[PBE] monoclinic Zn5Mg3O8 (space group Pm), +0.75% shear strain between [001] and [010] (remark: doubtful: the differences between the cells may be largely numerical noise or rounding): electron effective mass = 0.24 m0
[PBE] ErNdNiP2 (space group P63mc): formation energy per atom = -1.3 eV atom⁻¹
[LDA] Nb3CN2 (space group R32): calculated bandgap energy = 0.0 eV
[PBE] AlB2-type VB2, -1.6% uniaxial strain along [1-100]: lowest zone-center optical phonon frequency (negative if imaginary) = 461.4 cm⁻¹
[PBE+U] monoclinic CoAgLiF4 (space group P2): formation energy per atom = -2.2 eV atom⁻¹
[r²SCAN+rVV10] Be3CdO4 (space group Amm2) (remark: doubtful: it includes the strain energy of another functional's geometry): formation energy per atom = -2.3 eV atom⁻¹
[HSE06@PBE] orthorhombic Zn2MgO3 (space group Imm2): calculated minimum direct band gap = 3.272 eV [lab value: Zn2MgO3 (alloy, P63mc): band gap 3.99 eV (film, optical transmission)]
[rev-vdW-DF2] Cu (space group Fm-3m): bulk modulus K = 149 GPa [lab value: bulk modulus 140 GPa (293 K, soft)]
[optB88-vdW] hexagonal MoNbS4 (space group P-6m2), +1.5% uniaxial strain along [11-20], other dimensions held: electronic DOS in a window of about ±0.2 eV centered on the Fermi energy = 0.451 states/eV per atom
[LDA] orthorhombic AgSb2Au (space group Cmmm): volume per atom = 21 Å³ per atom
[PET-MAD-S 1.6 (machine-learned potential)] monoclinic Ti3Zr4HfSi8 (space group Pm): lowest zone-center optical phonon frequency (negative if imaginary) = 102.2 cm⁻¹
[revPBE] phenacite-type Ge3N4: calculated minimum direct band gap = 1.846 eV